Computed values

At the r2SCAN level, tetragonal Ruddlesden-Popper Hf2Sr3O7 (space group I4/mmm, no. 139) (at a pressure of 6 GPa) shows a volume of 14.1 Å³/atom.

According to GLLB-SC, cubic perovskite RbPbCl3 (space group Pm-3m) (at 1 GPa) has a calculated smallest direct gap of 3.240 eV.

At the r2SCAN level, MnP-type NiSi (space group Pnma) (remark: doubtful: the k-mesh, or the interpolation on it, may be too coarse) shows a density of states within about 0.2 eV of the Fermi level of 0.253 states/eV per atom.

According to MACE-MPA-0 (machine-learned potential), the copper gallium scandium oxide Cu2GaScO4 (space group P-3m1, no. 164) has a shear modulus (Hill average) of 45.51 GPa, a Young's modulus (Hill average) of 122.3 GPa, an elastic constant C11 of 184.9 GPa, an elastic constant C12 of 76.52 GPa, an elastic constant C13 of 89.39 GPa and an elastic constant C33 of 347.1 GPa.

According to GFN1-xTB (tight binding), Co3PtSi4 (space group R3) (+2.25% shear strain between [11-20] and [0001]) has an energy relative to the unstrained cell of 1.188 meV/atom and a shear stress of 1.318 GPa.

Measurements on CoAgO2 (R-3m) find a = 2.873, c = 18.336 Å (3-layer polytype, powder). According to PBE, delafossite CoAgO2 (space group R-3m, no. 166) has a lattice constant a of 2.848 Å, a lattice constant c of 18.73 Å, a density of 7.527 g/cm³, a mean distance to the nearest neighbour of 2.111 Å and a shortest distance from Ag to another atom of 2.700 Å.

According to GLLB-SC, Sc2Ge2Te5 (space group P-3m1) has a mean electron mass of 0.49 m_e.

In the lab, Pd3Fe (Pm-3m) shows an ordered moment of 3 μB (for Fe, a preliminary value, reduced to 0 K, by neutron diffraction, on an ordered as-cast sample). At the TPSS level, L12 Pd3Fe shows a density of states within about 0.2 eV of the Fermi level of 0.833 states/eV per atom, a mean Fermi velocity of 3.218 10⁵ m/s, a spin polarisation near the Fermi level of -48.10 % and a largest spin moment on one atom of 3.273 μB.

According to PBEsol, the cesium tungsten thallium fluoride Cs2WTlF6 (space group Fm-3m, no. 225) (at the lattice parameters of Rb2WTlF6) has a density of states within about 0.2 eV of the Fermi level of 1.612 states/eV per atom.

According to PET-OMat-S (machine-learned potential), intermetallic NiAg2 (space group Immm, no. 71) has a volume of 15.3 Å³/atom.

At the PBEsol level, the gadolinium nickel silicide GdNi2Si3 (space group P6/mmm, no. 191) shows an energy of formation of -0.72 eV/atom.

According to r²SCAN+rVV10, TaVN2 (space group P3m1) has a density of states within about 0.4 eV of the Fermi level of 0.535 states/eV per atom.

According to LDA, the hafnium titanium nitride HfTi5N6 (space group P-31m, no. 162) (at the lattice parameters of HfMo5N6) has a density of states within about 0.4 eV of the Fermi level of 0.610 states/eV per atom.

At the PBEsol level, the sodium cadmium bromide Na6CdBr8 (space group Fm-3m, no. 225) shows a volume of 27.6 Å³/atom.

In the lab, KCl (Fm-3m) shows a band gap of 8.5 eV (NaCl structure, approximate value). According to PBE0, sylvite (KCl) has a calculated band gap of 7.26 eV.

At the SCAN level, In2AlN2Sb (space group P3m1) (remark: doubtful) shows a density of states within about 0.2 eV of the Fermi level of 0.177 states/eV per atom.

In experiments on PdMg (Pm-3m), a = 3.12 Å (diffraction). According to PBEsol, CsCl-type PdMg (space group Pm-3m) has a lattice constant a of 3.145 Å, a density of 6.979 g/cm³, a mean distance to the nearest neighbour of 2.724 Å and a shortest distance from Pd to another atom of 2.724 Å.

As measured, SnO2 (P42/mnm) has a volume of 11.92 Å³/atom (diffraction). According to rigid-ion Morse (force field), SnO2 (space group I4/m) has a volume of 15.1 Å³/atom.

At the PBEsol level, Y3BiO4Se2 (space group Amm2) (-1% biaxial strain in the (010) plane) shows a mean electron mass of 0.90 m_e.

According to PBEsol, InBN2 (space group P-6m2) (remark: without LO-TO splitting) has a top optical phonon of 812 cm-1.

According to PBE, SrNb2O6 (space group P4/mmm) (+2.25% biaxial strain in the (001) plane) (remark: doubtful) has a mean electron mass of 0.42 m_e.

According to SevenNet-0 (machine-learned potential), MgZnGe2O6 (space group R3) (+3% biaxial strain in the (0001) plane) has an energy relative to the unstrained cell of 21.89 meV/atom and a mean in-plane stress, positive in tension of 11.07 GPa.

According to rigid-ion Morse (force field), the barium strontium titanium oxide BaSrTi2O6 (space group Fm-3m, no. 225) (biaxially strained by +1.5% in the (001) plane, cell otherwise fixed) has an energy relative to the unstrained cell of 6.100 meV/atom and a mean in-plane stress, positive in tension of 5.018 GPa.

According to PET-MAD-S 1.6 (machine-learned potential), ZnPbSeTe (space group P3m1, no. 156) has an energy of formation of -0.51 eV/atom.